| Compound | Symmetry | Case | Method | Remark | Result | experiment |
|---|---|---|---|---|---|---|
| Ga2TeS | Ima2 | - | DFT (PBEsol) | - | volume per atom 23.4 Å³/atom | - |
| TaBiPb2O6 | Amm2 | +0.8% biaxial strain in the (001) plane | SevenNet-0 (machine-learned potential) | - | volume per atom 17.8 Å³/atom | - |
| rutile (TiO2) | - | +1.5% biaxial strain in the (100) plane, other dimensions held | DFT (LDA) | - | energy relative to the unstrained structure 8.165 meV atom⁻¹; average in-plane stress (σ_xx + σ_yy)/2 (tensile > 0) 8.456 GPa | - |
| SnGeSi | Imm2 | -1.6% biaxial strain in the (100) plane | DFT (r2SCAN) | - | electronic density of states near the Fermi level (within about 0.2 eV) 0.038 states/eV per atom; energy relative to the unstrained structure 6.624 meV atom⁻¹; average in-plane stress (σ_xx + σ_yy)/2 (tensile > 0) -2.562 GPa | - |
| Mo2W2Se5Te3 | P3m1 | - | PBE+D3(BJ) | doubtful: the gap is so narrow that the bands may be inverted | CBM effective mass 0.66 mₑ | - |
| cubic perovskite TiBaO3 | - | -2% biaxial strain in the (111) plane | PET-MAD-S 1.6 (machine-learned potential) | - | energy relative to the unstrained structure 12.58 meV atom⁻¹; average in-plane stress (σ_xx + σ_yy)/2 (tensile > 0) -8.142 GPa | - |
| AlTi4N5 | C2/m | - | MACE-MPA-0 (machine-learned potential) | - | ΔH_f -1.62 eV per atom | - |
| Ti2WHfO8 | P-4m2 | +3% biaxial strain in the (110) plane | DFT (PBE) | - | a 3.922 Å; c-axis length 10.09 Å; mass density 6.282 g/cm^3; average nearest-neighbour interatomic distance 1.992 Å; shortest Hf–X distance (X in the first shell) 2.039 Å; longest Hf–X distance (X = first-shell neighbor) 2.157 Å | - |
| BiSb3Te6 | - | isolated sheet, +0.5% biaxial strain in its plane | PBE+D3(BJ) | - | ionisation energy 5.13 eV | - |
| PtRu | P-6m2 | at 6 GPa | SCAN | - | electronic density of states near the Fermi level (within about 0.2 eV) 1.283 states/eV per atom; ⟨v_F⟩ 3.815 10⁵ m/s | - |
| PdNi3 | Fm-3m | at 2 GPa | DFT (PBE) | - | a 5.782 Å; mass density 9.705 g/cm^3; average nearest-neighbour interatomic distance 2.504 Å; shortest Pd–X distance (X in the first shell) 2.504 Å; longest Pd–X distance (X = first-shell neighbor) 2.504 Å; dilatation ΔV/V -1.093 % | - |
| ZnCdTe2 | P3m1 | -1% biaxial strain in the (0001) plane | DFT (PBE) | without LO-TO splitting | ω_max(Γ) 166 cm-1 | - |
| InLiO2 | R-3m | - | DFT (LDA) | doubtful: it includes the strain energy of another functional's geometry | relative energy E_rel (reference: P4/mmm structure) -258.5 meV atom⁻¹ | - |
| AlFeLa2O6 | R-3 | +2.4% uniaxial strain along [1-100], other dimensions held | DFT (PBEsol) | doubtful | hole effective mass (harmonic mean over directions) 2.041 mₑ | - |
| WMoSe4 | - | sheet, +1.6% uniaxial strain along a shortest lattice vector | PET-OMat-S (machine-learned potential) | - | energy relative to the unstrained structure 2.331 meV atom⁻¹; in-plane uniaxial stress (+ tensile, − compressive) 1.436 N/m | - |
| Zr3HfS8 | P-4m2 | - | r²SCAN+D3(BJ) | - | volume per atom 20.4 Å³/atom | - |
| Ag2I3 | R-3c | - | PET-MAD-S 1.6 (machine-learned potential) | - | single-crystal elastic constant C44 2.42 GPa | - |
| ReWO6 | - | isolated sheet, -1% biaxial strain in its plane | DFT (PBEsol) | - | vertical distance between the top and bottom atoms 6.290 Å; longest O–X distance (X = first-shell neighbor) 1.949 Å | - |
| orthorhombic tridymite (SiO2) | C2221 | -1% uniaxial strain along [001] | DFT (PBE) | - | volume per atom 15.6 Å³/atom | unstrained SiO2 (C2221): volume 15.08 Å³/atom (diffraction) |
| ZrRb4Se4 | P-43m | +2% biaxial strain in the (110) plane, other dimensions held | DFT (PBE) | - | calculated bandgap 2.53 eV | - |
| Y2O3 | R-3c | on the lattice of In2O3 | HSE06@PBE | - | calculated minimum vertical band gap 6.766 eV | unstrained Y2O3 (cubic, Ia-3): band gap 5.6 eV |
| KSbO2 | C2/c | - | SevenNet-0 (machine-learned potential) | doubtful: it relaxed to a cell whose proportions differ from the given one's by over 8% | ΔH_f -1.58 eV per atom | - |
| ZnSiN2 | P-6m2 | at 3 GPa | DFT (LDA) | - | electronic density of states near the Fermi level (within about 0.2 eV) 0.350 states/eV per atom; ⟨v_F⟩ 4.180 10⁵ m/s | - |
| ZnMgO2 | P3m1 | +1.6% biaxial strain in the (0001) plane | DFT (PBE) | - | strain perpendicular to the (0001) plane -1.741 % | - |
| VTa3O10 | Pm | +1.6% biaxial strain in the (001) plane | DFT (PBEsol) | - | calculated minimum vertical band gap 1.483 eV | - |
| WV3C4 | P-3m1 | - | PET-MAD-S 1.6 (machine-learned potential) | - | ΔH_f -0.28 eV per atom | - |
| Mo2W2SSe7 | Cm | - | HSE06@PBE | - | calculated bandgap 1.21 eV | - |
| TiHfSn2O6 | I4mm | - | MACE-MPA-0 (machine-learned potential) | - | frequency of the lowest Γ-point optical mode (negative values denote imaginary frequencies) -57.33 cm-1 | - |
| hcp Ag | P63/mmc | - | SCC-DFTB (tight binding) | - | frequency of the lowest Γ-point optical mode (negative values denote imaginary frequencies) 39.51 cm-1 | - |
| Ga6NAs5 | P3m1 | - | WC+SOC | - | calculated bandgap 0.00 eV | - |
| SnMnLiO4 | Pmc21 | spins ferromagnetic | DFT (PBEsol) | - | ΔH_f -1.79 eV per atom | - |
| SnW3S8 | P-6m2 | - | PBE+D3(BJ) | - | ΔH_f -0.68 eV per atom | - |